Calculated properties

Na2FeN2 (Ibam) by r²SCAN => calculated density 3.34 g/cm³, energy relative to competing phases -2 meV atom⁻¹, cohesive energy 3.45 eV atom⁻¹, total density of states (TDOS) at EF 0.09 per eV per atom
SnCl2 (R-3, #148) by r²SCAN+rVV10 => cell volume per atom 31.4 A^3/atom; vs measured: SnCl2 (Pnma): volume = 26.49 Å³/atom (diffraction)
Ca3(PO4)2 (R-3m, #166) by r²SCANh => calculated Eg (direct) 7.34 eV, calculated density 3.50 g/cm³; vs measured: density = 3.452 g/cm³ (γ (tuite structure), synthetic, X-ray density, powder X-ray diffraction)
Be3O2F2 (Cmc2_1, #36) by r²SCAN+rVV10 => heat of formation -3.21 eV atom⁻¹
HgGa2GeP4 (I-4) by r²SCAN => calculated density 5.24 g/cm³, cohesive energy 3.18 eV atom⁻¹
KFeMoO5 (Ima2, #46) by r²SCAN+U => calculated electronic band gap 3.22 eV
Rb2ReBr6 (P-3m1, #164) by r²SCAN+rVV10 => highest magnetic moment on any atom 1.94 μB, volume magnetization μ0M 0.00 T, lowest energy among non-FM spin configurations, referenced to FM -22 meV per magnetic atom
Sr3Fe2O5Cl2 (I4/mmm, #139) by r²SCAN+U+rVV10 => calculated density 4.75 g/cm³, energy relative to competing phases -21 meV atom⁻¹